Calculated properties

r2SCAN meta-GGA run on Mg2Cd2Se3Te (space group P3m1) finished: C13 = 32.77 GPa, C33 = 76.15 GPa, C44 = 13.05 GPa
DFT (PBE) run on Al3As2Sb (space group I-4m2) finished: C13 = 44.05 GPa, C33 = 91.96 GPa, C44 = 44.46 GPa, Poisson's ratio (Voigt–Reuss–Hill average) = 0.256, calculated Vickers hardness (empirical relation) = 5.327 GPa, speed of sound (longitudinal, polycrystalline) = 5.312 km s⁻¹
DFT-LDA run on scandium aluminate (ScAlO3) (space group R3c) finished: C13 = 100.2 GPa, C33 = 254.2 GPa, C44 = 111.4 GPa, Poisson's ratio (Voigt–Reuss–Hill average) = 0.264, speed of sound (longitudinal, polycrystalline) = 8.991 km s⁻¹, shear sound speed (polycrystalline) = 5.090 km s⁻¹ [experiment: ScAlO3 (Pnma): transverse speed of sound = 4.86 km/s (polycrystal, bulk density 4.15 g/cm3); ScAlO3 (perovskite, Pnma): longitudinal speed of sound = 10.08 km/s (isotropic aggregate value)]
PBE+D3(BJ) run on barium disilicide (BaSi2) (space group P6/mmm) finished: C13 = 33.48 GPa, C33 = 100.7 GPa, C44 = 48.96 GPa, Poisson's ratio (Voigt–Reuss–Hill average) = 0.323, speed of sound (longitudinal, polycrystalline) = 4.382 km s⁻¹, shear sound speed (polycrystalline) = 2.240 km s⁻¹ [experiment: BaSi2 (Pnma): longitudinal speed of sound = 4.1 km/s (measured sound velocity)]
DFT (PBE) run on Ta2CS (space group R-3m) finished: C13 = 163.7 GPa, C33 = 343.3 GPa, C44 = 86.85 GPa, Poisson's ratio (Voigt–Reuss–Hill average) = 0.297, speed of sound (longitudinal, polycrystalline) = 5.232 km s⁻¹, shear sound speed (polycrystalline) = 2.814 km s⁻¹
DFT (PBEsol) run on strontium digallide (SrGa2) (space group P6/mmm) finished: C13 = 20.87 GPa, C33 = 67.83 GPa, C44 = 28.87 GPa, Poisson's ratio (Voigt–Reuss–Hill average) = 0.207, speed of sound (longitudinal, polycrystalline) = 4.297 km s⁻¹, shear sound speed (polycrystalline) = 2.611 km s⁻¹
DFT (PBE) run on Cs2Mg2SbBi (space group P4mm) finished: C13 = 8.34 GPa, C33 = 16.85 GPa, C44 = 7.54 GPa
r2SCAN meta-GGA run on In2MoO6 (space group P4_2/mnm) finished: C13 = 136.6 GPa, C33 = 377.8 GPa, C44 = 68.33 GPa, Poisson's ratio (Voigt–Reuss–Hill average) = 0.326, speed of sound (longitudinal, polycrystalline) = 6.763 km s⁻¹, shear sound speed (polycrystalline) = 3.435 km s⁻¹
DFT (PBE) run on Al5P2As3 (space group R3m) finished: C13 = 36.44 GPa, C33 = 146.6 GPa, C44 = 37.60 GPa, Poisson's ratio (Voigt–Reuss–Hill average) = 0.256, calculated Vickers hardness (empirical relation) = 6.432 GPa, speed of sound (longitudinal, polycrystalline) = 6.450 km s⁻¹
PBE+D3(BJ) run on In3GaS4 (space group P3m1), keeping the In3GaSe4 lattice finished: C13 = 1.40 GPa, C33 = 7.07 GPa, C44 = 5.66 GPa, Poisson's ratio (Voigt–Reuss–Hill average) = 0.143
DFT (PBE) run on AuCuSn2 (space group P-3m1) finished: C13 = 53.91 GPa, C33 = 138.4 GPa, C44 = 38.69 GPa
r2SCAN meta-GGA run on VTaC2 (space group P4/mmm) finished: C13 = 126.8 GPa, C33 = 714.2 GPa, C44 = 196.8 GPa, Poisson's ratio (Voigt–Reuss–Hill average) = 0.214, speed of sound (longitudinal, polycrystalline) = 7.773 km s⁻¹, shear sound speed (polycrystalline) = 4.686 km s⁻¹